First-principles data

Compound; Symmetry; System; Functional; Remark; Computed band gap [eV]; measured
monoclinic YNbO4 (yttrium niobate); P2/c; -; HSE06; -; 4.95; YNbO4 (monoclinic fergusonite, C2/c): band gap = 4.56 eV (powder, 300 K, diffuse reflectance)
rhombohedral K1 Li1 O6 Ta2; R3; -; HSE06@PBE; -; 4.78; -
hexagonal-diamond germanium; -; -; GFN1-xTB (tight binding); -; 0.00; -
rhombohedral Bi1 Sb1 Se2 Te1; R3m; -; r2SCAN+D3(BJ); -; 0.78; Bi1 Sb1 Se2 Te1 (alloy, R-3m): band gap = 0.16 eV (300 K, onset of infrared transmittance)
monoclinic S1 Se1 Sn1; C2/m; -; GLLB-SC; -; 1.77; S1 Se1 Sn1 (alloy, P-3m1): band gap = 1.59 eV (nanostructure, diffuse reflectance)
wurtzite CdS; P63mc; (10-10) surface, 7.3 Å film; PBE0@PBE; -; 3.16; bulk CdS (wurtzite, P63mc): band gap = 2.42 eV (at Γ)
monoclinic ordered Ge0.9Sn0.1; Cm; -; HSE03; -; 0.00; Ge0.9Sn0.1 (alloy, Fd-3m): smallest direct gap = 0.53 eV (film, 59 nm, 82 K, photovoltage spectroscopy)
SiGe; P-3m1; (11-20) surface, 7.9 Å film, hydrogen-capped; HSEsol; -; 2.05; Si0.5Ge0.5 (alloy, amorphous): optical gap = 1.43 eV (film, hydrogenated a-Si,Ge:H, about 50 at.% Ge, magnetron sputtered, Tauc plot)
tetragonal ordered Sc0.5In0.5N (110); P4/mmm; 11.5 Å thick; HSE06; doubtful: the step to a band edge, which was taken from another method's bands, may not hold here; 0.82; -
V3Ga; Cmmm; (010) surface, 6.2 Å film; PBE; -; 0.00; bulk V3Ga (Pm-3n): band gap = 0 eV (a metal, no gap)
2H-WSSe; -; freestanding sheet, 3-layer stack; PBE0@PBE; -; 1.57; WSSe (P3m1): optical gap = 1.89 eV (film, 1 layer, 4 K, reflectance contrast and photoluminescence)
triclinic Se7 Ta1 Te1 V1; P1; -; PBE; -; 0.00; -